Simulation summary

| Formula | Space group | Case | Theory | Remark | Result | observed |
|---|---|---|---|---|---|---|
| Li6MnCl8 | Fm-3m | - | MACE-MPA-0 (machine-learned potential) | - | aggregate compressional wave velocity VP 5.178 km s⁻¹; transverse elastic wave velocity in the polycrystal 2.930 km s⁻¹; θD from elastic constants 364.3 K | - |
| 4H-Ge | - | - | GFN1-xTB (tight binding) | - | lowest optical-branch frequency at the BZ center (negative for an imaginary mode) 41.64 cm⁻¹ | - |
| hexagonal close-packed Os | - | +2.25% (0001) biaxial strain, out-of-plane dimension fixed | PET-OMat-S (machine-learned potential) | - | strain energy Es 37.00 meV/atom; average in-plane stress (σxx + σyy)/2 (tensile > 0) 17.51 GPa | - |
| Al5Ga3N8 | P-4 | (100)-plane biaxial strain: -2.4% | PBE | - | calculated minimum direct band gap 3.111 eV | - |
| rock-salt VO | Fm-3m | -3% biaxial strain in the (110) plane | PBEsol | doubtful | strain energy Es 9.733 meV/atom | - |
| La3CrSnO8 | Cmcm | - | PBE+U | - | largest local magnetic moment (spin contribution) 1.060 μ_B | - |
| TaNbO4 | Pmmm | under 9 GPa | MACE-MPA-0 (machine-learned potential) | - | volume 11.7 A^3/atom | - |
| V2MoRu | Fm-3m | under 6 GPa | PBEsol | - | volume 13.2 A^3/atom | - |
| HfZr3O8 | I-42m | under 6 GPa | SevenNet-l3i5+D3(BJ) (machine-learned potential) | - | volume 11.0 A^3/atom | - |
| PbRuO3 | Pm-3m | at 5 GPa | r2SCAN | - | density of states at the Fermi level 0.264 states/eV per atom; spin polarization ratio near the Fermi energy -51.87 %; largest local magnetic moment (spin contribution) 1.145 μ_B | - |
| strontianite (SrCO3) | - | - | PET-OMat-S (machine-learned potential) | - | volume 13.5 A^3/atom | volume = 12.95 Å³/atom (diffraction) |
| Pb2SSe | R-3m | - | WC | doubtful: the gap is so narrow that the bands may be crossed or inverted | calculated minimum direct band gap 0.124 eV | PbS0.5Se0.5 (alloy, Fm-3m): band gap = 0.33 eV (300 K) |
| lacunar spinel Mo4GaSe8 | - | - | PBEsol | - | DOS within ~0.4 eV of EF 0.379 states/eV per atom; spin polarization ratio near the Fermi energy -22.35 %; largest local magnetic moment (spin contribution) 0.200 μ_B | - |
| B2 RuAl | - | +2.4% (001) biaxial strain, out-of-plane dimension fixed | r2SCAN | - | lowest optical-branch frequency at the BZ center (negative for an imaginary mode) 293.1 cm⁻¹ | - |
| Sr2HfTiO6 | Amm2 | (001)-plane biaxial strain: -1.5% | BLYP+U | doubtful | directional harmonic mean hole mass ⟨1/mh*⟩⁻¹ 1.530 m₀ | - |
| SrCaO2 | P4/mmm | - | PET-OMat-S (machine-learned potential) | - | C44 62.05 GPa; Poisson's ratio from the Hill-averaged bulk and shear moduli 0.224; aggregate compressional wave velocity VP 6.512 km s⁻¹; transverse elastic wave velocity in the polycrystal 3.883 km s⁻¹; θD from elastic constants 507.7 K | - |